{"compound": "NbCuO3", "space_group": "No. 12", "method": "evGW0@r2SCAN", "computed band-gap energy [eV]": 2.61, "experimental value": "band gap = 2.0 eV"}
{"compound": "Ag3Cu3Pt2", "space_group": "No. 69", "method": "r2SCAN+D3(BJ)-ATM+SOC", "E_form [eV atom⁻¹]": 0.02}
{"compound": "fergusonite lanthanum orthoniobate", "space_group": "No. 15", "system": "under biaxial strain of +2.4% in the (001) plane", "method": "r2SCAN+SOC", "computed E_g (direct) [eV]": 4.733, "experimental value": "unstrained LaNbO4 (monoclinic fergusonite, C2/c): band gap = 4.35 eV (powder, UV-vis diffuse reflectance)"}
{"compound": "CoIrSc2", "space_group": "No. 225", "method": "LAK", "N(E) within ~0.2 eV of E_F [states/eV per atom]": 0.287, "average v_F [10⁵ m/s]": 4.535, "spin polarization around the Fermi energy [%]": 9.44, "maximum local spin moment [μB]": 1.460}
{"compound": "Ga2CoFe3Cr2C2", "space_group": "No. 69", "method": "PBEsol", "N(E) within ~0.4 eV of E_F [states/eV per atom]": 0.880, "spin polarization around the Fermi energy [%]": -10.21, "Hill shear modulus [GPa]": 124.3, "Hill Young's modulus E_H [GPa]": 314.9, "maximum zone-centre phonon frequency ω_max of the modelled cell [cm-1]": 799.2, "maximum local spin moment [μB]": 1.078}
{"compound": "Nb4VCrC2N4", "space_group": "Cm", "system": "-3% biaxial strain in the (100) plane", "method": "HSE06", "mean atomic volume [A^3/atom]": 9.6}
{"compound": "LiAuCa", "space_group": "No. 8", "method": "PBEsol", "N(E) within ~0.4 eV of E_F [states/eV per atom]": 0.488}
{"compound": "K2AuCuSe2", "space_group": "C2/m", "method": "TASK", "remark": "doubtful", "reciprocal of the direction-averaged inverse hole effective mass [m_0]": 0.484}
{"compound": "GaIrNbLi", "space_group": "No. 216", "method": "PET-MAD-S 1.6+D3(BJ) (machine-learned potential)", "Hill shear modulus [GPa]": 80.00, "Hill Young's modulus E_H [GPa]": 209.4, "single-crystal elastic constant C11 [GPa]": 236.5, "single-crystal elastic constant C12 [GPa]": 155.4, "single-crystal elastic constant C44 [GPa]": 125.8, "Poisson's ratio (Voigt–Reuss–Hill average)": 0.309}
{"compound": "LiScAuIn", "space_group": "F-43m", "method": "PBEsol", "Poisson's ratio (Voigt–Reuss–Hill average)": 0.259, "polycrystalline P-wave velocity [km/s]": 4.366, "isotropic aggregate V_S [km/s]": 2.490, "Debye temperature from elastic wave velocities [K]": 317.1}
{"compound": "rock-salt GaTe", "space_group": "Fm-3m", "system": "-1% uniaxial strain along [111]", "method": "LDA", "lowest zone-centre optic mode frequency (negative when imaginary) [cm-1]": 92.25}
{"compound": "cubic Laves phase Mg2La", "method": "PBEsol", "computed band-gap energy [eV]": 0.00, "experimental value": "band gap = 0 eV (C15, a metal, no gap)"}